Computed values

| compound | symmetry | system | measured | theory | remark | volume per atom [Å³ per atom] |
|---|---|---|---|---|---|---|
| bct Sn | I4/mmm | -2.4% biaxial strain in the (110) plane | unstrained Sn (I4/mmm): volume = 29.51 Å³/atom (diffraction) | PET-OMat-S (machine-learned potential) | - | 27.4 |
| Na$_{4}$AgCl$_{5}$ | Immm | [010] axis strained uniaxially by -1% | - | PBE | - | 22.6 |
| HgZn$_{4}$S$_{3}$Se$_{2}$ | R3m | - | - | PBE | - | 23.3 |
| GaAlAsSb | P3m1 | [0001] axis strained uniaxially by +1.6% | - | PBE | - | 27.0 |
| ordered Hf$_{0.25}$Zr$_{0.75}$O$_{2}$ | Pmm2 | biaxially strained by -0.8% in the (100) plane | - | PET-MAD-S 1.6+D3(BJ) (machine-learned potential) | - | 11.0 |
| InSc$_{2}$N$_{3}$ | I4/mmm | - | - | PBE | - | 12.1 |
| InN | - | [0001] axis strained uniaxially by +3% | unstrained InN (P63mc): volume = 15.39 Å³/atom (diffraction) | PBEsol+D3(BJ) | - | 15.3 |
| Zr$_{4}$SiC | Imma | biaxially strained by +1.6% in the (001) plane | - | PBEsol | - | 19.8 |
| CuRh2Se4 | Fd-3m | -1.6% biaxial strain in the (001) plane | - | PBEsol | - | 18.8 |
| monoclinic Gd$_{2}$O$_{3}$ | - | biaxially strained by -1.2% in the (001) plane | unstrained Gd2O3 (Ia-3): volume = 15.70 Å³/atom (diffraction) | CHGNet 0.3.0 (machine-learned potential) | - | 14.6 |
| Na2TiMoO6 | R3 | +3% biaxial strain in the (0001) plane | - | LDA | - | 11.3 |
| Sr2Cr4O9F2 | C2/m | - | - | PBE+U | - | 11.9 |
| α-NaVO$_{2}$ | - | biaxially strained by -1.5% in the (001) plane | - | SevenNet-l3i5+D3(BJ) (machine-learned potential) | not the ground state | 10.5 |
| ZnAl$_{2}$HfO$_{6}$ | P-3m1 | - | - | MACE-MPA-0+D3(BJ) (machine-learned potential) | - | 11.2 |
| Cu$_{2}$GeO$_{4}$ | I-42m | - | - | SevenNet-l3i5 (machine-learned potential) | doubtful: it relaxed to a cell whose proportions differ from the given one's by over 8% | 12.5 |
| Co$_{3}$NiSi$_{4}$ | P2$_{1}$ | biaxially strained by +4.5% in the (100) plane | - | PBE | - | 11.7 |
| KLaTi$_{2}$O$_{6}$ | P4/mmm | - | - | MACE-MPA-0 (machine-learned potential) | - | 12.2 |
| MoCo$_{2}$Al | Fm-3m | [001] axis strained uniaxially by +3% | - | LDA | - | 11.9 |
| YScInN3 | I4mm | +3% biaxial strain in the (110) plane | - | PBE | - | 13.7 |
| Ti$_{4}$C$_{3}$N | R-3m | - | - | CHGNet 0.3.0 (machine-learned potential) | - | 10.0 |
| LaTiO$_{2}$S | P4/mmm | 4 GPa | - | PET-OMat-S (machine-learned potential) | - | 14.9 |
| ordered Ge$_{0.625}$Si$_{0.375}$ | P3m1 | [0001] axis strained uniaxially by -3.6% | - | GFN1-xTB (tight binding) | - | 22.9 |
| AlB$_{7}$P$_{8}$ | Pmm2 | - | - | r2SCAN+D3(BJ) | - | 16.9 |
| Ti$_{2}$Mo$_{2}$CN | Imm2 | biaxially strained by +1.6% in the (100) plane | - | PBEsol | - | 12.5 |